Simulation summary

At the DFT-PBEsol level, K2GaAlO4 in P2/m shows an elastic Debye temperature of 596.8 K. When unstrained ZnO (P63mc) is measured, the highest zone-centre phonon is 551.7 cm⁻¹ (single crystal, 10 K, inelastic neutron scattering). According to DFT (r2SCAN), zincblende ZnO (uniaxially strained by +2.4% along [001]) (remark: without LO-TO splitting) has a highest zone-center phonon frequency of 400 cm-1. At the DFT-PBEsol level, MgLiVO4 in Cmcm (2.5 GPa) (remark: without LO-TO splitting) shows a highest zone-center phonon frequency of 914 cm-1. According to DFT-PBEsol, Ni2SnIn in P4/mmm has an elastic constant C13 of 114.6 GPa, an elastic constant C33 of 164.3 GPa, an elastic constant C44 of 40.01 GPa, a Poisson's ratio (Hill average) of 0.382, a longitudinal speed of sound in a polycrystal of 4.279 km/s and a transverse speed of sound in a polycrystal of 1.873 km/s. At the HSE12s level, CdAu2Ag6Zn3 in C2/m shows a volume of 17.3 Å³/atom. According to DD-r²SCANH, Al2Sn2Si2O11 in P-1 has a calculated band gap of 5.48 eV. According to DFT (LDA), D022 TaPd3 in I4/mmm (uniaxially strained by +3.6% along [100]) has a lowest optical phonon at the zone centre (negative if imaginary) of 129.2 cm⁻¹. According to hybrid DFT (HSE06), Hg3BiClI2 in Pm has a formation energy of -0.37 eV/atom. According to rVV10, TiNb3S8 in R3m has an elastic constant C13 of 13.12 GPa, an elastic constant C33 of 48.68 GPa, an elastic constant C44 of 8.20 GPa, a largest spin moment on one atom of 0.301 μB and a Poisson's ratio (Hill average) of 0.286. At the DFT (r2SCAN) level, Pb2SnMgSe4 in Pm shows a mean distance from the Mg site to its 4 nearest neighbours of 2.587 Å. According to SCAN+rVV10, AgSbS in C2/m (at 6 GPa) has a calculated band gap of 0.00 eV. At the B1WC level, FrRb2Ag3Sb2 in R-3m shows a calculated band gap of 1.82 eV.